DFT results

Crystal	Space group	System	measured	Functional	Remark	Result
orthorhombic GeS2	Fdd2	-	GeS2 (phase not stated): formation enthalpy = -125.4 kJ/mol (298 K)	vdW-DF3-opt2	-	formation energy per atom -0.33 eV atom⁻¹
hexagonal Ce2O3	-	-	-	r2SCAN+D3	in its own antiferromagnetic order	net magnetic moment μ 0.00 μB per atom
pyrite-type PtAs2	-	geometry optimized with r2SCAN	band gap = 0.55 eV	DD-r2SCANH	without spin–orbit coupling, which may invert its bands	calculated VBM–CBM gap 0.50 eV
GaNb4S8	F-43m	-	-	B3LYP	-	formation energy per atom -1.16 eV atom⁻¹
monoclinic CrCl3	C2/m, No. 12	r2SCAN+U+rVV10 relaxed structure	optical gap = 3.1 eV (monoclinic layered, optical transmission)	CAM-B3LYP	-	calculated VBM–CBM gap 7.09 eV
B2 TiNi	Pm-3m, No. 221	-	-	B3LYP	-	spin moment at the Ti site 0.77 μ_B; spin moment at the Ni site 1.07 μ_B
In2Te3	Imm2	-	In2Te3 (F-43m): smallest direct gap = 1.14 eV (298 K)	HSE06	-	calculated direct gap E_g^dir 1.00 eV
eulytite-type Bi4Ge3O12	-	-	C44 = 43.6 GPa (single crystal, 298 K)	vdW-DF-cx	-	elastic modulus C33 120 GPa; elastic modulus C44 41.9 GPa; elastic modulus C66 41.9 GPa
cubic AlN	F-43m, No. 216	-	AlN (P63mc): volume = 10.43 Å³/atom (diffraction)	B3LYP	-	V/N 10.5 A^3/atom
orthorhombic RbCuZrS3	Cmcm, No. 63	-	-	r2SCAN	-	formation energy per atom -1.49 eV atom⁻¹
hexagonal CrH	P63/mmc	-	bulk modulus = 248 GPa (298 K, DAC XRD compression)	r2SCAN0	-	bulk modulus 91 GPa
rhombohedral RbTbSe2	R-3m, No. 166	-	a = 4.22, c = 23.631 Å (153 K, diffraction)	HSE06	-	length of lattice vector a 4.240 Å; lattice constant c 23.852 Å